We ran HSE on O'3-NaNiO$_2$ and found that its frequency of the highest optical mode at Γ calculated with the HSE06 hybrid functional, neglecting LO–TO splitting is 638 cm^-1, its HSE06 differential Raman cross section per unit volume of the most intense peak above 50 cm⁻¹ is 562.3 10⁻⁹ per cm and steradian, its HSE06 Raman efficiency summed over all non-longitudinal modes above 50 cm⁻¹ is 673.3 10⁻⁹ per cm and steradian, its area of the most intense Raman band as a percentage of the total spectral area (HSE06) is 84 % and its wavenumber of the most intense Raman band calculated with HSE06 is 607 cm^-1.

We ran r²SCAN on a (01$\bar{1}$5) slab of In$_2$Ti$_5$N$_3$ (R$\bar{3}$m) and found that its γ$_{surf}$ is 1.59 J m-2.

We ran HSE on CdInAlS$_4$ (I$\bar{4}$) (temperature: 300) and found that its phonon thermal conductivity in the direction of highest conductivity at 300 K from HSE06 Boltzmann transport calculations is 7.85 W/m·K, its κ$_L$,avg (300 K, isotopically pure, BTE, HSE06) is 7.33 W/m·K, its proportion of heat-carrying phonon scattering due to 4-phonon interactions at 300 K (Peierls-Boltzmann equation, HSE06 hybrid functional) is 14.2 %, its phonon mean free path at 50% cumulative lattice thermal conductivity at 300 K (BTE, HSE06) is 150.1 nm, its a-axis lattice thermal conductivity at 300 K (BTE, HSE06) is 6.90 W/m·K and its phononic thermal conductivity κ$_{ph}$ parallel to the crystallographic b axis at 300 K from the BTE at the HSE06 level is 6.90 W/m·K.

We ran phonons alone in PBEsol, with the spins held in order, at 300 K on Fe$_5$Ni$_2$ (I4/mmm) and found that its phonon contribution to the electrical resistivity at 300 K is 5.91 μΩ-cm and its phonon-limited electron mean free path at 300 K is 24.4 nm.

Measurements on RbSbBrF3 (P-1) find a volume of 22.29 Å³/atom (diffraction). We ran r2SCAN+rVV10 on RbSbBrF$_3$ (P$\bar{1}$) and found that its volume is 21.5 Å^3/atom.

When Ga$_2$GeTe (I$\bar{4}$2d) is calculated with G0W0 with spin-orbit coupling, the theoretical band gap is 1.01 eV.

When a (132) slab of Mn$_5$Co$_6$Ga (Cmmm) is calculated with r²SCAN, the E$_{vac}$ − E$_F$ is 4.44 eV.

We ran GGA-PBEsol on a (101) slab of Zr$_4$CN (Imma) and found that its γ$_{surf}$ is 2.08 J m-2.

When tetragonal Na$_2$ZnSnS$_4$ (temperature: 300) is calculated with HSE, the phonon thermal conductivity in the direction of highest conductivity at 300 K from HSE06 Boltzmann transport calculations is 2.30 W/m·K, the κ$_L$,avg (300 K, isotopically pure, BTE, HSE06) is 2.21 W/m·K, the proportion of heat-carrying phonon scattering due to 4-phonon interactions at 300 K (Peierls-Boltzmann equation, HSE06 hybrid functional) is 14.9 %, the phonon mean free path at 50% cumulative lattice thermal conductivity at 300 K (BTE, HSE06) is 25.9 nm, the a-axis lattice thermal conductivity at 300 K (BTE, HSE06) is 2.30 W/m·K and the phononic thermal conductivity κ$_{ph}$ parallel to the crystallographic b axis at 300 K from the BTE at the HSE06 level is 2.30 W/m·K.

When Sm11Ni4In9 (Cmmm) is calculated with r2SCAN, with independent particles, the 193 nm k value of the film is 2.03, the index of refraction of the film at 193 nm is 1.02 and the film thickness required to reach an optical density of 3 at 193 nm is 55 nm.

When Sr(VO)$_2$(PO$_4$)$_2$ (Fdd2) is calculated with r2SCAN+U, the G is 67 GPa and the Young's modulus E is 168 GPa.

When Nd$_2$N (R$\bar{3}$m) is calculated with vdW-DF-cx, the density ρ is 7.12 g cm⁻³, the ΔE vs. competing phases is 58 meV atom⁻¹ and the density of states at the Fermi level is 0.72 per eV per atom.

When V$_2$Si$_2$O$_7$ (Fd$\bar{3}$m) is calculated with r²SCAN, the density ρ is 4.74 g cm⁻³, the ΔE vs. competing phases is 87 meV atom⁻¹ and the cohesive energy per atom is 6.27 eV per atom.

We ran r²SCAN on Mg$_2$VN$_3$ (Cmc2$_1$) and found that its enthalpy of formation is -1.17 eV per atom.

We ran r2SCAN+rVV10 on a (211) slab of PrRhIn$_4$ (Pmma) and found that its γ$_{surf}$ is 1.02 J m-2.

When CdI2-type SnSe$_2$ is calculated with strained cells' levels (r2SCAN, without spin-orbit coupling), the CBM deformation potential E$_{def}$ is 2.0 eV.

We ran r²SCAN on a (110) slab of Tl$_2$Se$_5$ (C2/m) and found that its γ$_{surf}$ is 0.14 J m-2.

When Y$_3$RuO$_6$ (R$\bar{3}$) is calculated with r²SCAN, the density ρ is 5.91 g cm⁻³, the ΔE vs. competing phases is 57 meV atom⁻¹ and the cohesive energy per atom is 6.69 eV per atom.

When Ac$_5$GaTe$_4$ (I4/m) is calculated with r2SCAN+rVV10, from the optical spectrum, the free-carrier plasma energy is 3.07 eV.

In experiments on the (110) surface of InP (F-43m), the surface energy is 0.86 J/m² (single crystal, (110) face, indentation bend fracture). When the (110) surface of zinc-blende InP (F-43m) is calculated with r²SCAN, the γ$_{surf}$ is 0.72 J m-2.

When a (11$\bar{2}$3) slab of C14 Ta$_2$Ni$_3$Si is calculated with r²SCAN, the γ$_{surf}$ is 2.83 J m-2.

We ran AMSET without the carriers' screening of phonons (r2SCAN's bands fitted to HSE06's, with spin-orbit coupling) on Sr$_3$TaAs$_3$O (Pnma) and found that its fraction of hole scattering due to polar phonons in the pure crystal at 600 K is 96 %, its best-to-worst-axis S²σ ratio at 600 K from AMSET, at the hole concentration that maximises the best-axis S²σ is 7.2, its maximum p-type power factor along the best axis at 600 K from AMSET is 3.8 μW/(cm K²), its hole conductivity σ$_p$ from AMSET (10¹⁹ holes/cm³, 600 K) is 6 S/cm and its μ$_h$ (p = 10¹⁹ cm⁻³, 600 K, AMSET) is 4 cm²/(V s).

When a (011) slab of InGe$_2$Te$_3$ (Immm) is calculated with r2SCAN+rVV10, the γ$_{surf}$ is 0.38 J m-2.

Experimentally, SrCaSi (Pnma) has a volume of 30.63 Å³/atom (diffraction). We ran r²SCAN on SrCaSi (Pnma) and found that its volume is 30.3 Å^3/atom.

We ran r2SCAN+U on AgNiF$_5$ (C2/c) and found that its G is 20 GPa and its Young's modulus E is 53 GPa.

We ran PBEsol, with HSE06's band energies on cubic CdTe (carriers: both) and found that its mobility of holes along the most favourable axis, computed using full matrix elements is 97 cm²/(V s), its hole mobility weighted by the density-of-states effective mass to the power 3/2 is 72 cm²/(V s), its hole transport relaxation time τ$_h$ is 31 fs, its thermopower magnitude at a hole density of 10¹⁸ cm⁻³ from the same model is 450 μV K⁻¹, its percentage of hole resistivity due to acoustic phonon scattering (rounded to the nearest 5%) is 10 % and its HSE06 valence-band density-of-states mass is 0.82 m_e.

We ran r2SCAN+rVV10 on Rb$_3$In$_2$Bi$_3$ (Cmcm) and found that its volume is 38.2 Å^3/atom.

We ran r²SCAN on Cu2Ga2Se3S (C2) and found that its highest principal lattice thermal conductivity (LTC) at 300 K from an r2SCAN phonon BTE calculation is 7.50 W/m·K.

When BaWO$_4$-II is calculated with r2SCANh, the theoretical band gap is 4.99 eV.

When RbCdScTe$_3$ (Cmcm) is calculated with HSE, the theoretical lowest direct bandgap is 1.81 eV.

As measured, MnAl3 (phase not stated) has a formation enthalpy of -15.3 kcal/mol (298 K). When MnAl$_3$ (I4/mmm) is calculated with revTPSS, the enthalpy of formation is -0.21 eV per atom.

We ran r²SCAN on a (511) slab of Ca$_3$Zr$_2$O$_7$ (Cmcm) and found that its γ$_{surf}$ is 1.25 J m-2.